Simulation summary

Compound; Space group; System; Theory; V/N [Å^3/atom]; expt.
rhombohedral SrRaSeTe; R3m, #160; -; SCAN+rVV10; 38.2; -
TaNb3BiN3; Cm; -; PET-OMAD-S (machine-learned potential); 14.6; -
hexagonal Au3Ni2Ti3; P-62m, #189; -; r2SCAN meta-GGA; 15.2; -
AlBAsSb; R3m; at 8 GPa; SevenNet-0 (machine-learned potential); 18.0; -
tetragonal Cu2MgGeSe4; I-42m, #121; -; GGA-PBEsol; 22.3; -
Au2CdSiS4; I-42m; -; HISS; 21.7; -
VWN; Imma; -; r2SCAN meta-GGA; 11.2; -
cubic HgMg3S4; P-43m, #215; -; vdW-DF-cx; 23.9; -
Ba2AgAuO4; C2/m; -; PET-OMAD-S (machine-learned potential); 17.6; -
orthorhombic Ir4TiHf3; Imm2, #44; -; r2SCAN meta-GGA; 16.8; -
orthorhombic Al4NAs3; Amm2, #38; -; GGA-PBEsol; 19.1; -
cubic RhLaTe; F-43m, #216; -; GGA-PBEsol; 24.7; -
PbHg3TeSe3; Cm; -; DFT-LDA; 29.5; -
cubic monocalcium silicate perovskite; -; under biaxial strain of +1.5% in the (110) plane; GGA-PBEsol; 9.3; unstrained CaSiO3 (P-1): volume = 12.56 Å³/atom (diffraction)
tetragonal Ta2TiHfGe2; I4mm, #107; -; GAM; 17.7; -
YRu2P2; I4/mmm; -; HSE06 hybrid DFT; 15.3; -
TiSe2; P42/mnm; -; DFT-LDA; 21.3; TiSe2 (P-3m1): volume = 21.80 Å³/atom (diffraction)
orthorhombic Cd3STe2; Imm2, #44; under biaxial strain of -3% in the (001) plane; PET-OMAD-S+D3(BJ) (machine-learned potential); 29.1; -
monoclinic InAlZn4Sr2Si2; C2, #5; -; HSE12; 20.7; -
orthorhombic AlPd2Mg2; Immm, #71; uniaxial strain ∥ [001]: +1%; DFT-LDA; 16.8; -
cubic OsYNaH6; F-43m, #216; 8 GPa; HISS; 8.7; -
BaAu2P2; P21/m; -; HSE06 hybrid DFT; 21.1; -
BaSrCuGa; R3m; -; PET-MAD-S 1.6 (machine-learned potential); 35.3; -
W3V; Cmcm; -; GGA-PBEsol; 15.0; -